Calculated properties

Within PBE+D3(BJ), 1T-nickel ditelluride (-2% uniaxial strain along [0001]) (remark: without LO-TO splitting) is found to have a top zone-centre optical mode of 223 cm^-1.
Within rev-vdW-DF2, Sn3ZnO4 (space group C2/m) is found to have an average electron effective mass of 0.34 m_e.
WSrO3 (space group Pm-3m, cubic) (on the lattice of BaWO3) was studied in PET-OMAD-S (machine-learned potential), where its incompressibility equals 169 GPa.
Within DFT-PBE, PtSiCSn (space group P3m1, trigonal) (at 12 GPa) is found to have a mean density of states in a window of roughly ±0.2 eV centred on EF of 0.277 states/eV per atom.
Within HSE06@PBE, tin tetrachloride (space group P2/c, monoclinic) is found to have a theoretical band gap Eg of 3.76 eV.
Within DFT-PBE, ordered W0.5Mo0.5N (space group Pmm2, orthorhombic) is found to have a lattice parameter a of 2.868 Å, a cell length b of 2.877 Å, a c-axis lattice parameter of 4.980 Å, a mass density of 12.44 g/cm³, an avg. NN distance rNN of 2.176 Å and a d_min(N–first shell) of 2.158 Å.
Within PBE+D3(BJ), 2H-SnS2 (space group P-3m1) (+1% biaxial strain in the (0001) plane, other dimensions held) (remark: without LO-TO splitting) is found to have a top zone-centre optical mode of 324 cm^-1. Experimentally, unstrained SnS2 (P-3m1) has a highest zone-centre phonon of 339 cm⁻¹ (single crystal, room-temperature far-infrared reflectivity).
Ti2AlKO6 (space group Pmm2, orthorhombic) was studied in PBEsol+U (remark: doubtful), where its hole conductivity effective mass (directional harmonic mean) equals 2.721 m_e.